First-principles data

GFN1-xTB (tight binding) run on ordered WS0.25Se1.75 (space group P3m1, #156) finished: hole mass (harmonic mean over directions) = 0.884 m_e
PBEsol run on hexagonal close-packed elemental lithium, (11-20) biaxial strain, ε = +1.2% finished: strain normal to the (11-20) plane = -0.910 %
PBEsol run on ordered Cd0.75Zn0.25S (space group P-43m, #215), shear strain of +4.5% between the [001] and [110] directions (remark: without LO-TO splitting) finished: top optical phonon = 299 cm-1
PBEsol run on B1 scandium(III) nitride, +2.4% uniaxial deformation along [110], cell otherwise fixed (remark: without LO-TO splitting) finished: top optical phonon = 309 cm-1; vs lab value: ScN (Fm-3m): highest zone-centre phonon = 340.7 cm⁻¹ (film, spectroscopic ellipsometry)
PBE run on Cr7MoN8 (space group Cm, #8), (001) biaxial strain, ε = +1.5% (remark: doubtful) finished: longest distance from Mo to its first shell of neighbours = 2.161 Å, strain normal to the (001) plane = -0.951 %
rev-vdW-DF2 run on SSeI4 (space group Cmmm, #65) finished: volume = 38.8 Å³/atom
revTPSS run on NiCu7In4 (space group P-3m1, #164) finished: density of states within about 0.4 eV of the Fermi level = 0.266 states/eV per atom
MACE-MPA-0 (machine-learned potential) run on MnFe2Si (space group R-3m, #166), (11-20) biaxial strain, ε = -0.75% finished: energy relative to the unstrained cell = 1.617 meV/atom, mean in-plane stress, positive in tension = -3.236 GPa
PBEsol run on Ca2MnZnO6 (space group P4/mmm, #123) finished: net moment = 0.20 μB/atom
PBEsol run on B-Ta2O5 (space group C2/c), +1.2% biaxial strain in the (001) plane finished: hole mass (harmonic mean over directions) = 4.903 m_e, energy relative to the unstrained cell = 2.659 meV/atom, mean in-plane stress, positive in tension = 3.233 GPa
r²SCAN run on Sn2SiGe3 (space group Cm), +1.5% uniaxial strain along [010], other dimensions held finished: density of states within about 0.4 eV of the Fermi level = 0.079 states/eV per atom, energy relative to the unstrained cell = 1.910 meV/atom, uniaxial stress, positive in tension = 1.722 GPa
PBE+D3(BJ) run on ordered Hf0.75Zr0.25S2 (space group C2/m, #12), (100) biaxial strain, ε = -1.5% finished: lattice constant a = 23.91 Å, lattice constant b = 3.557 Å, lattice constant c = 6.152 Å, density = 5.803 g/cm³, mean distance to the nearest neighbour = 2.526 Å, shortest distance from S to its first shell of neighbours = 2.522 Å
PBEsol run on CaBi3 (space group Pm-3m, #221), using the BaBi3 cell parameters finished: Drude plasma energy (mean over directions) = 6.320 eV, resistivity times mean free path, ρλ (mean over directions) = 13.13 10⁻¹⁶ Ω m²
LDA run on rock-salt lead monotelluride (space group Fm-3m, #225), (001) biaxial strain, ε = +1% finished: volume = 32.7 Å³/atom; vs lab value: unstrained PbTe (Fm-3m): volume = 33.73 Å³/atom (diffraction)
MACE-MPA-0 (machine-learned potential) run on ZrTaCSi (space group R3m) (remark: without LO-TO splitting) finished: top optical phonon = 438 cm-1
PBEsol run on GeBiSbTe4, two-dimensional structure, uniaxial strain ε_xx = +3%, x ∥ shortest lattice vector (remark: doubtful) finished: electron affinity = 4.46 eV
LDA run on gallium monosulfide (space group P-6m2, #187) finished: calculated smallest direct gap = 1.511 eV; vs lab value: GaS (phase not stated): smallest direct gap = 3.05 eV (single crystal, 77 K)
PET-OMat-S+D3(BJ) (machine-learned potential) run on Cd2BeSeTe2 (space group P3m1, #156) finished: shear modulus (Hill average) = 15.60 GPa, Young's modulus (Hill average) = 42.21 GPa, elastic constant C11 = 69.26 GPa, elastic constant C12 = 32.03 GPa, elastic constant C13 = 33.29 GPa, elastic constant C33 = 100.1 GPa
PBEsol run on BaZnCd2O4 (space group P4/mmm) finished: volume = 15.1 Å³/atom
revTPSS run on Pb4SnS5 (space group I4/mmm, #139) finished: volume = 25.9 Å³/atom
PBEsol run on Heusler MnRu2Si (remark: not the ground state) finished: lowest optical phonon at the zone centre (negative if imaginary) = 212.5 cm⁻¹
WC run on LaH2F (space group P6/mmm, #191) (remark: doubtful) finished: hole mass (harmonic mean over directions) = 0.361 m_e
r²SCAN run on NbW (space group Cmmm, #65) finished: density of states within about 0.4 eV of the Fermi level = 0.673 states/eV per atom
PBE+U run on Mn3OF5 (space group C2/m, #12) finished: lattice constant a = 9.416 Å, lattice constant b = 7.133 Å, lattice constant c = 7.550 Å, β of the conventional cell = 111.5 °